Computed values

Within PBEsol, rhombohedral InGaNAs (R3m) is found to have a formation energy of 0.17 eV per atom.
Within PBEsol, chalcopyrite ZnSnAs2 (remark: doubtful: it includes the strain energy of another functional's geometry) is found to have a formation energy of -0.14 eV per atom. Experiment gives it a formation enthalpy of -58.6 kJ/mol.
Within PBEsol, trigonal SiSe2 (P3_121) (+1% biaxial strain parallel to (0001)) is found to have a strain normal to the (0001) plane of -0.201 %.
Within PET-MAD-S 1.6 (machine-learned potential), rhombohedral Li3ZnSn (R3m) (+2.4% [0001] uniaxial strain) is found to have an energy relative to the unstrained cell of 2.494 meV/atom and a uniaxial stress, positive in tension of 1.912 GPa.
Within MACE-MPA-0 (machine-learned potential), CdBe3SeTe3 (Pmm2) is found to have a formation energy of -0.45 eV per atom.
Within LDA, cubic TiTaRu2 (Fm-3m) (remark: without LO-TO splitting) is found to have a highest zone-center phonon of 217 cm⁻¹.
Within PBE, trigonal Na4PNI2 (P3m1) is found to have a density of states within about 0.2 eV of the Fermi level of 0.222 states/eV per atom.
CdHgTe2 (Pmc21) (+3.6% uniaxial strain along [100]) was studied in PET-OMAD-S (machine-learned potential), where its volume equals 34.7 Å³ per atom.
Within LDA, cubic NbNiSi (F-43m) (at p = 4.5 GPa) is found to have a volume of 14.1 Å³ per atom.
Within PBEsol, hexagonal-diamond Ge (P63/mmc) is found to have a bulk modulus of 66 GPa. Experiment gives Ge (phase not stated) a bulk modulus of 77 GPa (powder, from equation-of-state fit, energy-dispersive X-ray diffraction).
Within PBEsol, CsCl-type MgPd (Pm-3m) (remark: doubtful) is found to have a mean Fermi velocity of 6.449 10⁵ m/s.
Within r²SCAN, hexagonal Mg2Cu (P6_222) (+2% [1-100] uniaxial strain) is found to have a mean transverse strain of -0.531 %.
Within PBE, hexagonal BaTaS3 (P6_3/mmc) is found to have a volume of 23.9 Å³ per atom. As measured, BaTaS3 (P63/mmc) has a volume of 23.31 Å³/atom (diffraction).
Within PET-OMAD-S+D3(BJ) (machine-learned potential), trigonal Ga4TeSeS2 (P3m1) (remark: without LO-TO splitting) is found to have a highest zone-center phonon of 326 cm⁻¹.
Within LDA, B1 LaSe is found to have an elastic constant C44 of 13.01 GPa.
TiSiC2 (Cm) (-1.2% biaxial strain in the (001) plane) was studied in PET-OMat-S (machine-learned potential), where its energy relative to the unstrained cell equals 3.432 meV/atom and its mean in-plane stress, positive in tension equals -3.904 GPa.
Within AM05, 33R-SiC (R3m) (+1.6% [0001] uniaxial strain) is found to have a hole mass (harmonic mean over directions) of 0.706 m_e. As measured, unstrained SiC (alpha, wurtzite, P63mc) has a hole mass of 1 m_e (300 K).
hexagonal Cs2Zn3N2Se (P6/mmm) was studied in PBE+D3(BJ), where its electron effective mass equals 0.22 electron masses.
IrCo3Si8 (R-3m) (at 4 GPa) was studied in PBEsol, where its density of states within about 0.4 eV of the Fermi level equals 0.331 states/eV per atom.
Within GFN1-xTB (tight binding), CuPt-type In0.5Ga0.5P is found to have a lowest optical phonon at the zone centre (negative if imaginary) of 53.91 cm⁻¹.
hexagonal ordered FeSe0.5Te0.5 (P-6m2) (+3% [1-100] uniaxial strain) was studied in PBEsol, where its mean transverse strain equals -0.804 %.
Within PBE+D3(BJ), ZnGeN2 (P-6m2) is found to have a density of 5.402 g/cm³, a mean distance to the nearest neighbour of 1.901 Å, a lattice constant a of 3.293 Å, a lattice constant c of 5.434 Å and a mean distance from the Ge site to its 3 nearest neighbours of 1.901 Å.
rhombohedral BaHfPBi (R3m) was studied in PET-MAD-S 1.6 (machine-learned potential), where its formation energy equals -1.00 eV per atom.
Within PBEsol, monoclinic CuZnO2 (Cm) (at p = 12 GPa) is found to have a lattice constant a of 11.75 Å, a lattice constant b of 3.061 Å, a lattice constant c of 5.384 Å, a density of 6.267 g/cm³, a mean distance to the nearest neighbour of 1.888 Å and a mean distance from the Cu site to its 4 nearest neighbours of 1.905 Å.
Within PW91, cubic Co3O4 (+0.8% biaxial strain parallel to (111)) is found to have a largest spin moment on one atom of 2.258 μB. In the lab, unstrained Co3O4 (normal spinel, Fd-3m) shows an ordered moment of 3.02 μB (for Co).
Within PBE, R8 Si (R-3) is found to have a lowest optical phonon at the zone centre (negative if imaginary) of 130.0 cm⁻¹.
rock-salt LaP (Fm-3m) was studied in AM05 (remark: doubtful), where its density of states within about 0.2 eV of the Fermi level equals 0.108 states/eV per atom.
Within r²SCAN, hexagonal GeHfO4 (P-6m2) (remark: doubtful) is found to have a hole mass (harmonic mean over directions) of 2.789 m_e.
orthorhombic Nb2V2CN3 (Cmmm) was studied in PBE (remark: doubtful: it includes the strain energy of another functional's geometry), where its formation energy equals -0.85 eV per atom.
Within r²SCAN, orthorhombic MoFe (Cmme) (+2% [100] uniaxial strain) is found to have a theoretical band gap of 0.00 eV.
SrZn2CO (P3m1) was studied in PBE, where its density of states within about 0.2 eV of the Fermi level equals 0.122 states/eV per atom.
Within HSE06@PBE, orthorhombic SnGeSeTe (Pmn2_1) (+1% [001] uniaxial strain) is found to have a theoretical band gap of 0.61 eV.